DFT results

CaTlSCl (R3m), 2D sheet, 1 monolayer | TASK | calculated band gap 4.28 eV
(1 1 0) Ta2Se3 surface (P21/m), 8.9 Å thick | HSE06 hybrid DFT | calculated band gap 0.54 eV
(1 1 0) SrScCuSeTe2 surface (Cmcm), 4.0 Å thick | HSE06 hybrid DFT | calculated band gap 1.77 eV
Hf6AgSb2, (10-10)-oriented slab, around 13 Å in thickness, indices relative to the ordered structure's axes, outermost Hf exchanged for Ti | HSE06 hybrid DFT | calculated band gap 0.00 eV
Ca2Pd2Al4SiGe (Amm2) | r2SCAN meta-GGA | calculated band gap 0.00 eV
Ba4Au3 (C2/m) | HSE06 hybrid DFT | calculated band gap 0.00 eV
(0 0 1) VMo2 surface (P21/m), 14.9 Å thick | HISS | calculated band gap 0.00 eV
(1 0 0) Au8Ag3 surface (C2/m), 13.2 Å thick | HISS | calculated band gap 0.00 eV
Ba3Zr2O7 (I4/mmm) | r2SCANh | calculated band gap 4.53 eV
Pd4Ag3 (Immm) | OFR2 | calculated band gap 0.00 eV
Ag6ZnSn2 (Immm) | HSE06 hybrid DFT | calculated band gap 0.00 eV
InGa3N2As2 (Cm), (010) surface, 5.4 Å film | HSE06 hybrid DFT | calculated band gap 1.00 eV
La6IrCo (R-3) | HISS | calculated band gap 0.00 eV
(0 0 1) YRu4Sn6 surface (I-42m), 9.8 Å thick | HSE06 hybrid DFT | calculated band gap 0.00 eV
(11-20) Ti4SnBiN2 surface (P-6m2), 4.8 Å thick | DFT (PBEsol) | calculated band gap 0.00 eV
Mg2Hg2Zn3CdS8 (Pm) | HSE06 hybrid DFT | calculated band gap 2.01 eV
Rb2LiAlF6 (P-3m1), (11-20) surface, 8.8 Å film | sX-LDA | calculated band gap 7.84 eV
(0 1 0) CuCdAlTe3 surface (Cm), 4.3 Å thick | WC | calculated band gap 1.75 eV
Bi2Sb2STe5 (P2/m) | sX-LDA | calculated band gap 0.28 eV
(1 0 0) YbNi2B2C surface (I4/mmm), 3.5 Å thick | r2SCAN meta-GGA | calculated band gap 0.00 eV; vs observed: bulk YbNi2B2C (I4/mmm): band gap 0 eV (a metal, no gap)
(1 1 0) Cu4Al surface (I4/m), 12.2 Å thick | HSE06 hybrid DFT | calculated band gap 0.00 eV
scheelite ScVO4 | HSE06 hybrid DFT | calculated band gap 4.11 eV; vs observed: ScVO4 (I41/amd): optical gap 3.49 eV (77 K, lowest band of the luminescence excitation spectrum)
Pt4Se5STe2 (P1) | HSE06+D3(BJ) | calculated band gap 0.00 eV
CdSbI (P21/m), 2D sheet, 2-layer stack | r2SCAN+D3(BJ) | calculated band gap 0.54 eV